First-principles data

rhombohedral Hg2Zn3Se4Te (R3m), ε_biax = -0.5% in the (0001) plane by PBEsol -> volume 25.8 Å3/atom
Zr3GaN (Cmcm) by r2SCAN+D3(BJ)-ATM -> volume 17.0 Å3/atom
rhombohedral BiGaF6 (R-3), ε_biax = +1% in the (11-20) plane by r2SCAN -> volume 14.7 Å3/atom
monoclinic Cu2HgSiSeTe3 (Cm), -1.2% [100] uniaxial strain by AM05 -> volume 26.7 Å3/atom
Cu6ZnGe (P-6m2) by r2SCAN -> volume 12.1 Å3/atom
tetragonal LuSiS (P4/nmm) by r2SCAN -> volume 18.9 Å3/atom
tetragonal YPd2Ge2 (I4/mmm), -0.5% [100] uniaxial strain by HSE06 -> volume 18.2 Å3/atom
cinnabar (HgS) (P3_221), ε_biax = +1.6% in the (11-20) plane by rVV10 -> volume 25.6 Å3/atom; vs measured: unstrained HgS (P3221): volume = 23.55 Å³/atom (diffraction)
monoclinic Sr2Zn3CdGe2Si2 (C2) by r2SCAN -> volume 20.5 Å3/atom
tetragonal LaAg2Al2 (I4/mmm) by r2SCAN+SOC -> volume 21.5 Å3/atom
rhombohedral Ga5N3As2 (R3m), P = 5 GPa by r2SCAN+D4 -> volume 14.7 Å3/atom
tetragonal ordered Mg0.8Zn0.2O (I4/mmm) by rigid-ion Morse (force field) -> volume 9.4 Å3/atom
monoclinic Sr4CdCuP2As2 (Pm) by PBEsol -> volume 27.3 Å3/atom
rhombohedral Hf3Mo2WN6 (R32) by BEEF-vdW -> volume 12.8 Å3/atom
CsRbAu2Te2Se4 (C2), +0.5% uniaxial strain along [100] by r2SCAN -> volume 34.3 Å3/atom
tetragonal TiVCo2P2 (P-4m2) by PBEsol -> volume 12.8 Å3/atom
cubic Ti2NbPd (Fm-3m) by SevenNet-0 (machine-learned potential) -> volume 16.5 Å3/atom
tetragonal LaBiCu2O2Te2 (P4mm) by r2SCAN -> volume 20.1 Å3/atom
Zr4CN3 (R-3m), at 6 GPa by r2SCAN -> volume 12.0 Å3/atom
rhombohedral FeNiF6 (R-3) by PBEsol -> volume 11.7 Å3/atom
Sn3SSe2 (C2/c) by HSE06 -> volume 26.1 Å3/atom
orthorhombic LaYMn2Co2P4 (C222) by LDA -> volume 14.2 Å3/atom
cubic NiAuTe (F-43m) by PBEsol -> volume 18.5 Å3/atom
tetragonal CdIn2PbAs4 (I-42m) by r2SCAN -> volume 29.2 Å3/atom